DFT results

When sodium peroxide (Na₂O₂) [Immm] is calculated with HSE06 hybrid DFT, the theoretical smallest direct gap is 4.21 eV.

We ran r2SCAN meta-GGA on Y6WO12 [R-3] and found that its magnetic moment is 0.00 Bohr magnetons per atom.

When CaSm₂BeO₅ [Pmc2₁] is calculated with HSE06 hybrid DFT, the density is 6.73 g/cm^3 and the energy above the lowest-energy combination of other phases is 10 meV/atom.

When Th6Ni5Bi5Sb3 [P1] is calculated with r2SCAN meta-GGA, the V/N is 24.1 Å³ per atom.

We ran r2SCAN meta-GGA on La2YbScO6 [P21/c] and found that its site magnetic moment (max.) is 0.93 μB, its magnetization is 0.08 T and its magnetic energy difference ΔE = E_other − EFM (lowest-energy other order) is 0.0 meV per magnetic atom.

We ran r2SCAN+rVV10 on NbOI2 [C2] and found that its density is 5.55 g/cm^3, its energy above the lowest-energy combination of other phases is -34 meV/atom and its E_coh is 4.60 eV per atom.

When TiMn₂Pt₃Sn₃ [Imm2] is calculated with r2SCAN+rVV10, the site magnetic moment (max.) is 4.05 μB, the magnetization is 0.45 T, the Fermi-level spin polarization magnitude is 13 % and the magnetic energy difference ΔE = E_other − EFM (lowest-energy other order) is 19 meV per magnetic atom.

We ran r2SCAN+U on LuMnMo₂ReO₁₂ [R3] and found that its magnetic moment is 0.00 Bohr magnetons per atom.

When Li₃LuO₃ [R-3c] is calculated with HSE06 under pressure (with r2SCAN's cells and pressures), the change in the lowest direct HSE06 energy gap per unit volumetric strain is -2.37 eV.

We ran HSE06 hybrid DFT on RbAlSe2 [C2/c] and found that its theoretical smallest direct gap is 3.71 eV.

We ran TASK on Rb₂LiLaCl₆ [P2₁/c] and found that its theoretical Eg,dir^TASK − Eg,fund^TASK is 0.00 eV.

When AgYTe₂ [R-3m] is calculated with HSE06 hybrid DFT, the ΔEf is -1.06 eV per atom.

We ran r2SCAN meta-GGA on La2Cm4O9 [P31m] and found that its density is 10.09 g/cm^3, its energy above the lowest-energy combination of other phases is 7 meV/atom and its E_coh is 6.79 eV per atom.

We ran HSE06+D3 on BOF [Cmc21] and found that its magnetic moment is 0.00 Bohr magnetons per atom.

We ran DFT (PBE) on NaBa₂CuO₃ [P4/mmm] and found that its theoretical band gap is 1.90 eV.

We ran r2SCAN meta-GGA on double perovskite Nd₂NiRuO₆ and found that its ΔEf is -2.47 eV per atom.

We ran r2SCAN+rVV10 on Cu₂CdCl₄ [I-4] and found that its density is 4.03 g/cm^3, its energy above the lowest-energy combination of other phases is 78 meV/atom and its E_coh is 3.02 eV per atom.

We ran G0W0@r2SCAN on kalsilite (KAlSiO₄) [P6₃] (start: r²SCAN) and found that its smallest direct quasiparticle gap from G0W0 on top of r2SCAN is 8.06 eV and its minimum direct gap minus fundamental gap from G0W0 on top of r2SCAN is 0.10 eV.

When LuAuSb [P6₃/mmc] is calculated with r2SCAN meta-GGA, the ΔEf is -0.84 eV per atom.

When Hf₂Co [Fddd] (no spin) is calculated with DFT (PBE), the V/N is 18.0 Å³ per atom.

When YZn₃N₃ [P6₃/mmc] is calculated with HSE06 hybrid DFT, the magnetic moment is 0.00 Bohr magnetons per atom.

When Ra₂GaF₇ [C2/m] is calculated with TASK, the theoretical Eg,dir^TASK − Eg,fund^TASK is 0.10 eV.

When CsLaCu₂Se₃ [P3m1] is calculated with the learned potential PET-MAD, at its own relaxed structure and not DFT's, the relaxed volume (MLIP only) is 26.66 Å³ per atom, the formation energy after relaxation with a machine-learned potential only is -1.179 eV per atom and the MLIP hull distance at the MLIP-optimized geometry is 110 meV/atom.

We ran DFT (PBE) on NaHg₂O₂I [P6₂22] and found that its V/N is 22.9 Å³ per atom. In experiments on it, the volume is 21.50 Å³/atom (diffraction).

When LiCr₂O₄ [Imma] is calculated with r2SCAN meta-GGA, the ΔEf is -2.24 eV per atom.

We ran r2SCAN meta-GGA on KCuS [Pnma] and found that its V/N is 29.4 Å³ per atom.

When LiMo₂S₄F [R-3m] is calculated with r2SCAN+rVV10, the V/N is 16.2 Å³ per atom.

We ran rev-vdW-DF2 on HgTaS₃ [Cmcm] and found that its V/N is 20.4 Å³ per atom.

When TlSrPbTaO₆ [R3] is calculated with DD-r2SCANH with spin-orbit coupling, the theoretical band gap is 1.97 eV.

When CaReO₃ [Pnma] is calculated with r2SCAN meta-GGA, the ΔEf is -2.31 eV per atom.

We ran DFT (PBE) on Sr₂ScTaO₆ [Fm-3m] and found that its magnetic moment is 0.00 Bohr magnetons per atom.

We ran r2SCAN+rVV10 on Cs₂PaF₇ [Cmme] and found that its magnetic moment is 0.00 Bohr magnetons per atom.